Calculated properties

r2SCAN meta-GGA predicts that Rb₂AsOF₅ in I4mm, tetragonal (ε_biax = +0.5% in the (110) plane) has a volume of 17.5 Å³/atom.
DFT (PBEsol) predicts that copper(III) fluoride in R3̄c, rhombohedral has a volume of 11.9 Å³/atom.
r2SCAN meta-GGA predicts that Cs2KRbPt2C4 in Cm (-3% biaxial strain in the (010) plane) has a volume of 26.4 Å³/atom.
HSE06 hybrid DFT gives lanthanum ferrite in Imma, orthorhombic (remark: doubtful) a volume of 12.2 Å³/atom. In the lab, LaFeO3 (Pnma) shows a volume of 12.14 Å³/atom (275 K, diffraction).